Formula, Space group, Case, lab value, Functional, Remark, Result
SbCuTe2, "P21/m, no. 11", -, -, DFT-r2SCAN, -, crystallographic density D_x 6.053 g/cm3; average nearest-neighbour interatomic distance 2.724 Å; a-axis lattice constant 7.655 Å; unit-cell parameter b 4.253 Å; lattice parameter c 8.056 Å; conventional-cell β 112.8 deg
FeRu2Co2Pt4, Cm, -, -, BEEF-vdW, -, density of electronic states g(E) within roughly 0.2 eV on either side of the Fermi level 1.352 states/eV per atom; spin polarization near E_F -8.73 %; maximum local spin moment 2.840 μB
InGaCdO4, "R3m, no. 160", in the InGaZnO4 lattice, -, DFT-PBEsol, doubtful, static dielectric constant κ 10
Pt4Au3Sn, I4/mmm, on the lattice of Pt4Cu3Sn, -, DFT-HSE06, -, computed E_g 0.0 eV
BiP, Pnma, at 0.5 GPa, -, MACE-MPA-0 (machine-learned potential), -, volume 27 Å3/atom
Ag2SrSnSe4, "I-42m, no. 121", -, -, WC, -, formation energy -0.7 eV per atom
Ba3CaTe4, P4/mmm, -, -, DFT-r2SCAN, -, conduction-band effective mass 0.39 m_0
Ag2Zn5Al, "Pbam, no. 55", +1% (010) biaxial strain, -, DFT-PBEsol, -, density of electronic states g(E) within roughly 0.4 eV on either side of the Fermi level 0.303 states/eV per atom; average in-plane stress (σ_xx + σ_yy)/2 (tensile > 0) 0.982 GPa
Ti2Te3, R-3, -1.5% biaxial strain in the (10-10) plane, -, DFT-HSE06, -, volume 24 Å3/atom
C10H8BCl2N2, "P-1, no. 2", under 4 GPa, "C10H8BCl2N2 (P-1) at ambient pressure: volume = 11.18 Å³/atom (100 K, diffraction)", r2SCAN+D3(BJ), -, volume 9 Å3/atom
Ca2SnO4, "I4/mmm, no. 139", under 16 GPa, "Ca2SnO4 (orthorhombic Pb2PtO4-type, Pbam): bulk modulus = 125 GPa (300 K, high-pressure synchrotron powder XRD)", vdW-DF3-opt2, -, bulk modulus K 196 GPa
Pt4CoAl5, "P4/mmm, no. 123", in the Rh4CoAl5 lattice, -, DFT-PBEsol, -, net magnetization 0.1 μ_B/atom
Zr2Ti2MoC4, "Cm, no. 8", "(001) biaxial strain, ε_∥ = -4.5%, ε_⊥ = 0", -, DFT-r2SCAN, -, average nearest-neighbour interatomic distance 2.089 Å; shortest bond length from C to its first coordination sphere 2.044 Å; maximum distance from C to its first-shell neighbors 2.304 Å
BeOsSi, "I4mm, no. 107", -, -, SevenNet-l3i5+D3(BJ) (machine-learned potential), -, Hill-averaged shear modulus G_H 76.95 GPa; Young's modulus E in the Hill approximation 212.2 GPa; elastic modulus C11 361.7 GPa; elastic modulus C12 267.3 GPa; elastic modulus C13 207.2 GPa; elastic modulus C33 549.5 GPa
YScO4, Cm, -, -, AM05, doubtful: it includes the strain energy of another functional's geometry, formation energy -3.0 eV per atom
Fe2NiB, I-4, +1% uniaxial strain along [001], -, DFT-r2SCAN, -, net magnetization 1.4 μ_B/atom
4H-ZnS, "P63mc, no. 186", +1% uniaxial deformation along [0001], "unstrained ZnS (4H, P63mc): band gap = 3.85 eV", DFT-PBEsol, -, computed E_g 2.1 eV
AgBC4N4, P-43m, at 6 GPa, -, DFT-PBEsol, doubtful, conduction-band effective mass 3.17 m_0
Al4CN2O, "I-42m, no. 121", -, -, SevenNet-l3i5 (machine-learned potential), -, formation energy -1.3 eV per atom
Fe3MnNi12, "P4/mmm, no. 123", -, -, DFT-PBEsol, -, elastic modulus C13 176.9 GPa; elastic modulus C33 313.6 GPa; elastic modulus C44 153.9 GPa; maximum local spin moment 3.214 μB; ν_H 0.286; polycrystalline longitudinal sound velocity 6.391 km s⁻¹
Ir2Ni, "P-3m1, no. 164", -, -, DFT-PBEsol, -, volume 13 Å3/atom
PuB12, "Fm-3m, no. 225", +3% uniaxial deformation along [001], -, DFT-PBEsol, -, density of electronic states g(E) within roughly 0.4 eV on either side of the Fermi level 0.269 states/eV per atom; spin polarization near E_F 34.32 %; maximum local spin moment 4.025 μB; strain energy 9.205 meV atom⁻¹; axial stress under uniaxial loading (tensile positive) 12.24 GPa
La2NiCdO6, "R-3, no. 148", R-3 atomic arrangement with 50% mixed pairs, -, DFT-PBEsol, -, volume 13 Å3/atom
hexagonal Ni3Sn, -, +2% uniaxial deformation along [0001], unstrained Ni3Sn (P63/mmc): volume = 12.89 Å³/atom (diffraction), DFT-PBEsol, -, volume 13 Å3/atom
IrPt, "I41/amd, no. 141", -, -, vdW-DF2, -, "elastic modulus C13 166.0 GPa; elastic modulus C33 306.8 GPa; elastic modulus C44 102.4 GPa; ν_H 0.320; polycrystalline longitudinal sound velocity 4.119 km s⁻¹; speed of sound (shear waves, polycrystal) 2.121 km s⁻¹"
C6H6ClN, P21/m, -, -, r2SCAN+D3(BJ), -, volume 11 Å3/atom
MoP, "P-6m2, no. 187", +2% (11-20) biaxial strain, -, DFT-PBEsol, -, density of electronic states g(E) within roughly 0.2 eV on either side of the Fermi level 0.397 states/eV per atom; average Fermi velocity 6.150 10⁵ m/s; strain energy 16.53 meV atom⁻¹; average in-plane stress (σ_xx + σ_yy)/2 (tensile > 0) 9.278 GPa
HfTa3Nb2Ru6, "P4mm, no. 99", -, -, DFT-HSE06, -, computed E_g 0.0 eV
Cu5AgNi2, "I4/mmm, no. 139", -, -, WC, doubtful: it includes the strain energy of another functional's geometry, formation energy 0.1 eV per atom
C4H8N3O4As, "P1, no. 1", -, -, rev-vdW-DF2, doubtful, conduction-band effective mass 5.03 m_0
Ba2ZnO3, "Immm, no. 71", "under uniaxial strain of +2% in the [100] direction, other dimensions fixed", -, DFT-r2SCAN, -, conduction-band effective mass 0.62 m_0
Cu4Ag2Al9, "C2/m, no. 12", -, -, WC, doubtful: it includes the strain energy of another functional's geometry, energy per atom referenced to the C2 atomic arrangement 3.215 meV atom⁻¹